Calculated properties

(010) AlIn2P2As surface [Cm], 6.2 Å thin film
functional: SCAN
VBM depth below vacuum: 5.5 eV

(11-20) wurtzite zinc(II) selenide surface, 10.1 Å thin film
functional: PBE
VBM depth below vacuum: 5.8 eV
observed: ZnSe (F-43m): ionisation energy 6.7 eV (approximate value)

PtS2 [P-3m1], sheet, 4 layers
functional: MS2
VBM depth below vacuum: 5.4 eV

BiLaI6, ultrathin sheet
functional: HSE06
VBM depth below vacuum: 7.4 eV

In3P2Sb [Imm2], (010) surface, 19.3 Å film
functional: PBEsol
VBM depth below vacuum: 4.6 eV

Zn3Si2GeCl18, ultrathin sheet
functional: PBE
VBM depth below vacuum: 7.6 eV

GeBi2Te4 [R-3m], ultrathin sheet, 2L
functional: HSE06
VBM depth below vacuum: 5.2 eV

BSbO4 [I-4], (100) surface, 7.2 Å film
functional: r2SCAN
VBM depth below vacuum: 6.9 eV

rhombohedral molybdenum disulphide, ultrathin sheet, 2L
functional: HSE06@PBE
remark: doubtful
VBM depth below vacuum: 5.6 eV
observed: MoS2 (2H monolayer, P63/mmc): ionisation energy 6.02 eV (monolayer, UPS)

bismuth(III) selenide (Bi2Se3) [Pnma], (010) face, 6.2 Å thin film
functional: PBEsol
VBM depth below vacuum: 4.9 eV

(11-20) wurtzite mercuric sulfide surface [P6_3mc], 10.4 Å thin film
functional: rSCAN
remark: doubtful: the cells may differ in a second way, such as a distortion that only some of them made, so their differences needn't come from the stated change
VBM depth below vacuum: 5.6 eV
observed: HgS (phase not stated): ionisation energy 5.9 eV (photoelectric threshold)

Si2N2O, (110) film, about 14 Å thick, with P for the outermost N
functional: HSE06@PBE
VBM depth below vacuum: 6.4 eV

ordered W0.5Mo0.5Te2 [Cm], ultrathin sheet, number of layers: 1
functional: HSEsol
VBM depth below vacuum: 5.2 eV

(11-20) wurtzite cadmium sulphide surface, 12.6 Å thin film
functional: LDA
VBM depth below vacuum: 6.2 eV
observed: CdS (P63mc): ionisation energy 7.26 eV (photoemission)

Na2PbO2 [P212121], (010) surface, 6.8 Å film
functional: r2SCAN
VBM depth below vacuum: 3.8 eV

(100) ordered Ge0.5Si0.5O2 surface [P-42_1m], 8.5 Å thin film
functional: r2SCAN
VBM depth below vacuum: 8.9 eV

(010) ordered In0.6Al0.4As0.8Sb0.2 surface [Cm], 6.4 Å thin film
functional: PBEsol
VBM depth below vacuum: 5.1 eV

ordered In0.5Ga0.5Te [P6_3mc], ultrathin sheet, number of layers: 1
functional: PBE+D3(BJ)
remark: doubtful
VBM depth below vacuum: 5.2 eV

stannous oxide (SnO) [Pnma], ultrathin sheet, number of layers: 1
functional: rVV10
VBM depth below vacuum: 5.6 eV
observed: SnO (P4/nmm): ionisation energy 4.65 eV (film, p-type, measured in air, photoelectron spectroscopy in air)

Al2O3, (0001) film, about 9 Å thick, with Ga for the outermost Al
functional: SCAN
VBM depth below vacuum: 6.7 eV

(100) MnCdS2 surface [Pmn2_1], 4.1 Å thin film
functional: PBE
VBM depth below vacuum: 5.1 eV

BiSnSbTe4, ultrathin sheet
functional: PBE
VBM depth below vacuum: 5.0 eV

(10-10) wurtzite magnesium telluride surface, 12.0 Å thin film
functional: PBE+D3
VBM depth below vacuum: 6.0 eV

Cs2GeCl6, (111) film, about 11 Å thick, with Ag for the outermost Cs
functional: LDA
VBM depth below vacuum: 7.4 eV